Calculated properties

LDA run on Zr5Zn (P-62m), +2.25% shear strain between [1-100] and [11-20] finished: DOS near E_F (about ±0.2 eV) = 1.021 states/eV per atom
optB88-vdW run on tetragonal InSn (P4/mmm) finished: DOS near E_F (about ±0.2 eV) = 0.533 states/eV per atom, mean Fermi speed = 10.64 10⁵ m/s
r²SCAN run on rock-salt ScSe (Fm-3m), +2% biaxial strain in the (001) plane, other dimensions held finished: DOS near E_F (about ±0.2 eV) = 0.645 states/eV per atom, mean Fermi speed = 6.280 10⁵ m/s, total energy per atom referenced to zero strain = 11.46 meV/atom, mean biaxial stress (tension positive) = 4.203 GPa
OFR2 run on cubic Sr2PtPd (Fm-3m) finished: DOS near E_F (about ±0.2 eV) = 0.155 states/eV per atom
LDA (VWN) run on trigonal NbSnPtS6 (P3m1) finished: DOS near E_F (about ±0.2 eV) = 0.268 states/eV per atom
TPSS run on tetrataenite (NiFe), shear strain of +2.4% between the [001] and [100] directions finished: DOS near E_F (about ±0.2 eV) = 0.604 states/eV per atom, mean Fermi speed = 4.751 10⁵ m/s, spin polarisation of the electronic states near the Fermi level = -43.56 %, highest spin magnetic moment among all atomic sites = 2.633 μB, total energy per atom referenced to zero strain = 2.809 meV/atom, τ = 3.386 GPa [experimental value: unstrained NiFe (alloy, Fm-3m): ordered moment = 2.6 μB (for Fe, neutron diffuse scattering)]
HSE run on cubic TiTaNbIr (F-43m), biaxial ε_∥ = -1.5%, (001) plane finished: DOS near E_F (about ±0.2 eV) = 0.594 states/eV per atom, mean Fermi speed = 4.356 10⁵ m/s, total energy per atom referenced to zero strain = 9.779 meV/atom, mean biaxial stress (tension positive) = -6.282 GPa
GGA-PBEsol run on orthorhombic Au3Cu5 (Cmmm), at a pressure of 6 GPa finished: DOS near E_F (about ±0.2 eV) = 0.282 states/eV per atom
optB88-vdW run on orthorhombic TaVNi6 (Cmmm) finished: DOS near E_F (about ±0.2 eV) = 0.560 states/eV per atom
LDA run on hexagonal CuZnAs (P63mc), biaxial ε_∥ = +2.4%, (11-20) plane finished: DOS near E_F (about ±0.2 eV) = 0.124 states/eV per atom, total energy per atom referenced to zero strain = 6.433 meV/atom, mean biaxial stress (tension positive) = 2.464 GPa
GGA-PBEsol run on AgCu5Sn2 (Amm2) (remark: doubtful) finished: DOS near E_F (about ±0.2 eV) = 0.284 states/eV per atom
r2SCAN-L run on cubic CrCo3 (Pm-3m) finished: DOS near E_F (about ±0.2 eV) = 1.511 states/eV per atom, mean Fermi speed = 2.014 10⁵ m/s
HISS run on hexagonal ZrTiOSe (P-6m2) finished: DOS near E_F (about ±0.2 eV) = 0.523 states/eV per atom
HSE run on cubic Ti3AuN (Pm-3m), (001)-plane biaxial strain: +3%, cell clamped out of plane finished: DOS near E_F (about ±0.2 eV) = 0.347 states/eV per atom, spin polarisation of the electronic states near the Fermi level = 27.75 %, highest spin magnetic moment among all atomic sites = 0.516 μB, total energy per atom referenced to zero strain = 9.051 meV/atom, mean biaxial stress (tension positive) = 9.347 GPa
HSE06+D3(BJ) run on Zr2SiAsTe2 (P-4m2) finished: DOS near E_F (about ±0.2 eV) = 0.202 states/eV per atom
HSE run on trigonal Mg3Pd4Zn2 (P-3m1) finished: DOS near E_F (about ±0.2 eV) = 0.255 states/eV per atom
HSEsol run on Ti2IrSi3 (P4/mmm), on the lattice of Ru2IrSi3 finished: DOS near E_F (about ±0.2 eV) = 0.663 states/eV per atom
SOGGA run on cubic LiBa2TiO6 (Fm-3m) (remark: doubtful: a missing or small moment may come from starting with too little spin, or none) finished: DOS near E_F (about ±0.2 eV) = 1.271 states/eV per atom, highest spin magnetic moment among all atomic sites = 0.000 μB
rSCAN run on orthorhombic TaSi2C3 (Imm2) finished: DOS near E_F (about ±0.2 eV) = 0.327 states/eV per atom
r²SCAN run on orthorhombic LiPr2Se3H (Immm) finished: DOS near E_F (about ±0.2 eV) = 0.507 states/eV per atom, spin polarisation of the electronic states near the Fermi level = 93.97 %, highest spin magnetic moment among all atomic sites = 2.088 μB
HSE03 run on trigonal RuCuAl4 (P3m1) finished: DOS near E_F (about ±0.2 eV) = 0.479 states/eV per atom
BLYP run on hexagonal YZrNi4Al2 (P-6m2), in the ScZrNi4Al2 lattice finished: DOS near E_F (about ±0.2 eV) = 0.720 states/eV per atom
WC+SOC run on hcp Au (P63/mmc) finished: DOS near E_F (about ±0.2 eV) = 0.323 states/eV per atom, mean Fermi speed = 11.81 10⁵ m/s
PBEsol+D3(BJ) run on orthorhombic Si5C3 (Amm2), at a pressure of 8 GPa finished: DOS near E_F (about ±0.2 eV) = 0.276 states/eV per atom